K3NaMo2O8 (C2/c): calculated and measured properties

### Volume
| source | value | notes |
|---|---|---|
| DFT (r2SCAN) | 16.94 Å³/atom | calculated |
| r²SCAN+rVV10 | 16.42 Å³/atom | calculated |
| expt. | 17.14 Å³/atom | 290 K, diffraction |